Calculations on wurtzite GeC (P63mc) with TASK yield a calculated energy band gap of 3.1 eV.
With GW (G₀W₀@PBEsol), we obtain for tetragonal scheelite bismuth vanadate (No. 88) (+2% biaxial strain in the (001) plane, other dimensions held) a calculated energy band gap of 3.6 eV.
With PBEsol+U, we obtain for wolframite-type nickel tungstate (+2% biaxial strain in the (001) plane, other dimensions held) (remark: not the ground state) a calculated energy band gap of 2.4 eV. Measurements on NiWO4 (P2/c) find an optical gap of 3.0 eV (from a Tauc plot that assumes an indirect gap, at room temperature, by optical absorption, on a platelet of compacted powder).
With HSE06, we obtain for HfSn3O8 (P-4m2) (-1% uniaxial strain along [001]) a calculated energy band gap of 4.0 eV.
Calculations on GaInLi₂S₄ (No. 82) with SCAN0 yield a calculated energy band gap of 4.6 eV.
Calculations on AgNa₂AsS₄ (No. 82) with HSE06 yield a calculated energy band gap of 2.4 eV.
Calculations on wurtzite InAs (P63mc) (-0.8% uniaxial strain along [0001]) with evGW0@r2SCAN yield a calculated energy band gap of 0.4 eV. When InAs (wurtzite, P63mc) is measured, the band gap is 0.44 eV (nanostructure, 300 K, polarized photocurrent spectroscopy).
Calculations on CaV₂O₆ (calcium metavanadate) (No. 12) with PBEsol+U yield a calculated energy band gap of 3.0 eV.
Calculations on Ga₂In₃AsP₄ (No. 44) with HSEsol yield a calculated energy band gap of 1.3 eV.
With HSEsol, we obtain for VWTe₄ (No. 160) (on the lattice of WMoTe4) a calculated energy band gap of 0.5 eV.
With HSE06@PBE, we obtain for K2S (Fm-3m) a calculated energy band gap of 3.4 eV.
Calculations on AlInSc₂N₄ (No. 10) with HSE06 yield a calculated energy band gap of 2.6 eV.